Calculated properties

At the PET-MAD-S 1.6+D3(BJ) (machine-learned potential) level, ZrSnPtS₆ (P3m1) (+0.5% biaxial strain in the (0001) plane) shows an atomic volume of 21.3 Å³/atom.

According to optB88-vdW, CCl₃F₃Si (C2/m) has an atomic volume of 19.3 Å³/atom. As measured, CCl3F3Si (C2/m) has a volume of 21.24 Å³/atom (diffraction).

At the r²SCAN+D4 level, KCdCO₃F (P-6m2) shows an atomic volume of 13.9 Å³/atom. Experiment gives it a volume of 14.44 Å³/atom (293 K, diffraction).

At the PET-OMAD-S (machine-learned potential) level, La₂Pt₂CuAuZn₄ (P-4m2) (remark: doubtful: it relaxed to a cell whose proportions differ from the given one's by over 8%) shows an atomic volume of 18.8 Å³/atom.

According to MACE-MPA-0 (machine-learned potential), Cs₃Ag₂I (P4/mmm) (-3% uniaxial strain along [100]) has an atomic volume of 46.7 Å³/atom.

According to PET-MAD-S 1.6 (machine-learned potential), InAlBAs₃ (P3m1) (P3m1 order with 50% unlike pairs) has an atomic volume of 21.3 Å³/atom.

According to r²SCAN+D4, C7H3F2As (P21/m) has an atomic volume of 13.5 Å³/atom.

At the HSE06 hybrid DFT level, Ti₅MnRh₄ (P4/mmm) shows an atomic volume of 14.3 Å³/atom.